CaYSe<sub>2</sub> (space group P4/mmm), Pb at the Ca position, 1 out of 8 / rev-vdW-DF2 / average DOS within approximately ±0.4 eV of the Fermi level 0.324 states/eV per atom
Sc2ZnN (space group Cmcm), (001) surface, 13.3 Å film / r2SCAN meta-GGA / average DOS within approximately ±0.2 eV of the Fermi level 0.641 states/eV per atom
RhZnSn (space group F-43m), (110) surface plane, thickness t = 10.7 Å / DFT-LDA / calculated band gap 0.00 eV
monoclinic wolframite scandium niobate, (110) surface plane, thickness t = 7.3 Å / DFT-LDA (remark: doubtful: it includes the strain energy of another functional's geometry) / specific surface energy 1.64 J/m2
YSc<sub>2</sub>Rh<sub>3</sub> (space group P4/mmm), Au at the Rh position (13-fold site), 1 out of 12 / GGA-PBEsol / average DOS within approximately ±0.4 eV of the Fermi level 0.498 states/eV per atom
ScWN<sub>3</sub> (space group P2<sub>1</sub>/m) / optB88-vdW / average electron effective mass 0.70 m₀
Ag2La4HgSn (space group Pmmm) / optB88-vdW / average DOS within approximately ±0.4 eV of the Fermi level 1.008 states/eV per atom
CaMg<sub>5</sub>P<sub>4</sub> (space group P-3m1) / PET-MAD-S 1.6+D3(BJ) (machine-learned potential) / volume per atom 20.0 Å3/atom
tetragonal WO3 (space group P4/ncc), Ag substituting for W, 1 in 8 / DFT-LDA (remark: doubtful: it includes the strain energy of another functional's geometry) / ΔE<sub>sub</sub> 13.01 eV
Ca<sub>2</sub>ScPt<sub>7</sub>P<sub>3</sub> (space group I-4m2), neutral Ne at an interstitial site, pure-element reservoirs, 26-atom supercell / r2SCAN meta-GGA / energy of formation 2.70 eV
PbCoO₆At (space group P312) / r2SCAN meta-GGA / volume per atom 14.0 Å3/atom
CoAsS (space group P213) / DFT-LDA / volume per atom 13.6 Å3/atom; vs measured: CoAsS (Pca21): volume 14.49 Å³/atom (diffraction)
MgHg2Te3 (space group Imm2) / r2SCAN meta-GGA (remark: doubtful: two programs disagree under PBEsol) / calculated band gap 0.57 eV
LaPdGa (space group P-6m2) / r2SCAN meta-GGA / a-axis lattice constant 4.469 Å / lattice constant c 3.995 Å
Mg<sub>2</sub>Zn<sub>3</sub>Ga<sub>4</sub> (space group Fmmm), (110) surface plane, thickness t = 4.4 Å / GGA-PBEsol (remark: doubtful: the cells may differ in a second way, such as a distortion that only some of them made, so their differences needn't come from the stated change) / average DOS within approximately ±0.2 eV of the Fermi level 0.333 states/eV per atom
MoP2 (space group Cmc21), (100) surface, 9.4 Å film / HSE06 hybrid DFT / work function 4.17 eV
Hf<sub>3</sub>Pt<sub>2</sub>NiAl<sub>3</sub> (space group P-62m) / r2SCAN meta-GGA / a-axis lattice constant 7.049 Å / lattice constant c 3.504 Å / mass density 11.73 g/cm3 / mean nearest-neighbour distance 2.623 Å / closest atom–atom distance 2.455 Å
U<sub>2</sub>PN<sub>2</sub> (space group P-3m1), (10-11) surface plane, thickness t = 11.6 Å / GGA-PBEsol / specific surface energy 2.11 J/m2
La<sub>2</sub>RuIr<sub>3</sub> (space group P6<sub>3</sub>/mmc), (10-10) surface plane, thickness t = 9.4 Å / HSE06 hybrid DFT (remark: doubtful: it includes the strain energy of another functional's geometry) / specific surface energy 1.65 J/m2
CaLaYAg (space group P4mm) / HSE06 hybrid DFT (remark: doubtful) / Fermi velocity averaged over the Fermi surface 2.957 10⁵ m/s
Mg<sub>2</sub>Zr<sub>3</sub>O<sub>8</sub> (space group C2/m), Sb at the Zr position (site 2 of 2), 1 out of 6 / r2SCAN meta-GGA / ΔE<sub>sub</sub> 7.63 eV
LiAgAl<sub>2</sub>S<sub>4</sub> (space group I-4), P at the S position, 1 out of 16 / r2SCAN meta-GGA / total spin magnetic moment of the cell 1 μB / maximum local spin moment 0.362 μB
IrCo<sub>5</sub> (space group P-62m), (10-10) surface plane, thickness t = 3.8 Å / r2SCAN meta-GGA / total magnetic moment per atom 1.86 μB per atom
La<sub>2</sub>Pd<sub>4</sub>InAl (space group P-3m1), (10-10) surface plane, thickness t = 11.7 Å / MS1 (remark: doubtful: it includes the strain energy of another functional's geometry) / specific surface energy 1.34 J/m2